Crystal  Space group  System  Theory  Remark  Result  measured
NbI₅  P1̄  -  DFT (PBE)  -  E_f -0.4 eV/atom  NbI5 (phase not stated): formation enthalpy -268.6 kJ/mol (298 K)
NaH₃Se₂O₆  P2₁/c  r²SCAN-relaxed geometry  hybrid DFT (HSE06)  -  calculated bandgap energy 5.8 eV  optical gap 4.95 eV (α, single crystal, 293 K, optical absorption edge)
CdCl2-type NiCl2  R-3m  on the r2SCAN+U+rVV10 structure  DFT (PBEsol)  on the structure from r²SCAN+U+rVV10, of the electrons alone, at long wavelengths  refractive index 2.38; birefringence 0.463  -
zinc-blende CdS  F4̄3m  -  HSEsol  -  bulk modulus B 65 GPa  CdS (greenockite, P63mc): bulk modulus 62.7 GPa (single crystal, 298 K, adiabatic)
Heusler Fe₂VSn  -  -  HSE06+D3  -  lattice constant a 6.004 angstrom  a = 5.959 Å (diffraction)
ilmenite-type MgTiO₃  -  -  DFT (PBE)  -  εs 20  static permittivity 17
B20 CoSi  P213  -  HSEsol  -  spin moment per Co atom 0.00 μ_B  -
NbF5  C2/m  -  DFT (LDA)  -  volume 13 Å³ per atom  volume 14.72 Å³/atom (diffraction)
NaCeP₂Se₆  P2₁/c  -  PBE+D3  -  spin moment per Ce atom 0.98 μ_B  -
PdCrO₂ delafossite  -  -  r²SCAN+U, Reuss's bound, as under hydrostatic pressure  -  bulk modulus B 177 GPa  -
Cu₁₂Sb₄S₁₃  I4̄3m  r²SCAN-relaxed geometry  hybrid DFT (HSE06)  -  calculated bandgap energy 0.0 eV  -
MgB₄  Pnma  -  r²SCAN+rVV10  -  volume 9 Å³ per atom  volume 9.04 Å³/atom (diffraction)